Simulation summary

With GGA-PBEsol, we obtain for a neutral antimony-on-calcium antisite defect (site 1 of 2) in Ca4In4SbAs3 in R3m (supercell of 24 atoms) an average displacement of first-nearest-neighbor atoms away from the defect site of 0.013 Å and a largest displacement magnitude among host-lattice atoms of 0.235 Å.

Calculations on PtNiSi2 in Pmc21 with r²SCAN yield a heat of formation of -0.58 eV atom⁻¹.

With GGA-PBE, we obtain for the (110) surface of ZrSiO4 in F-43m (11.7 Å film) a conduction band minimum below the vacuum level of 4.54 eV.

Calculations on I substituting for Se in a sheet of GaSe (1 in 18) with r²SCAN yield a computed maximum gap around the Fermi energy of 2.194 eV and a computed E_LUMO − E_HOMO of 0.000 eV.

With GGA-PBEsol, we obtain for monoclinic titanium monoxide a mean atomic volume of 10.4 Å³/atom. In experiments on TiO (C2/m), the volume is 10.80 Å³/atom (diffraction).

With GGA-PBEsol, we obtain for a (11-20) slab of BiFeO3 (bismuth ferrite) in R3c (5.5 Å thin film) (remark: not the ground state) a net magnetic moment μ of 0.75 μB per atom.

With GGA-PBEsol, we obtain for the (11-20) InGaAlSb3 surface in P3m1 (4.4 Å thin film) a conduction band minimum below the vacuum level of 3.82 eV.

With r²SCAN, we obtain for the (010) surface of Ge3Sn in P21/m (6.2 Å film, hydrogen-capped) a conduction band minimum below the vacuum level of 3.15 eV.

With GGA-PBEsol, we obtain for FeBiI in Pmn21 a net magnetic moment μ of 0.55 μB per atom.

Calculations on the (100) surface of ZrCuInBi in P4/nmm (6.3 Å film) with GGA-PBE yield a computed band gap of 0.00 eV.

Calculations on a (110)-oriented film of CoNiSi2 (t_film ≈ 9 Å, surface ∥ parent {110}_tet, Au replacing the outermost Co) with GGA-PBE yield an electron work function of 4.77 eV.

With GFN1-xTB (tight binding), we obtain for a boron substitutional on carbon (site 2 of 2) in Si4C3Ge in P-4m2 (substituted fraction x = 1/12) a density of states within about 0.4 eV of the Fermi energy of 0.104 states/eV per atom.

Calculations on MgCdZnO3 in Cm with GGA-PBEsol yield a K0 of 120 GPa.

With GGA-PBEsol, we obtain for the (110) cubic cadmium selenide surface in F-43m (6.6 Å thin film) a valence band maximum below the vacuum level of 5.72 eV. Experiment gives CdSe (wurtzite, P63mc) an ionisation energy of 6.62 eV ((110) face, photothreshold).

With GGA-PBE, we obtain for the (100) TiGeO4 surface in Cmmm (9.6 Å thin film) (remark: doubtful: it includes the strain energy of another functional's geometry) a surface formation energy of 0.62 J m⁻².

Calculations on the (010) WMo3 surface in Cmmm (4.4 Å thin film) with WC yield an electron work function of 4.24 eV.